Calculated properties

hexagonal barium ruthenate (P63/mmc, hexagonal) / r²SCAN / mean atomic volume: 14.5 Å^3/atom; vs measured: BaRuO3 (R-3m): volume 13.78 Å³/atom (diffraction)
orthorhombic HfMoTe4 (Pmn21, orthorhombic) / r2SCAN+D4 / mean atomic volume: 29.4 Å^3/atom
Sc2Hf2GaC3 (R-3m) / r²SCAN / mean atomic volume: 14.8 Å^3/atom
monoclinic calcium tungstate (P2/c, monoclinic) / r²SCAN / mean atomic volume: 12.7 Å^3/atom; vs measured: CaWO4 (I41/a): volume 13.04 Å³/atom (298 K, diffraction)
triclinic AuAlF8 (P-1, triclinic) / r2SCAN+rVV10 / mean atomic volume: 12.5 Å^3/atom
trigonal SnTc2Br6 (P3, trigonal) / r²SCAN / mean atomic volume: 28.9 Å^3/atom
rhombohedral LaRu3RhAs12 (R-3, rhombohedral) / r²SCAN / mean atomic volume: 18.4 Å^3/atom
monoclinic Ba4Ga2HfTeO12 (C2/m, monoclinic) / r²SCAN / mean atomic volume: 13.6 Å^3/atom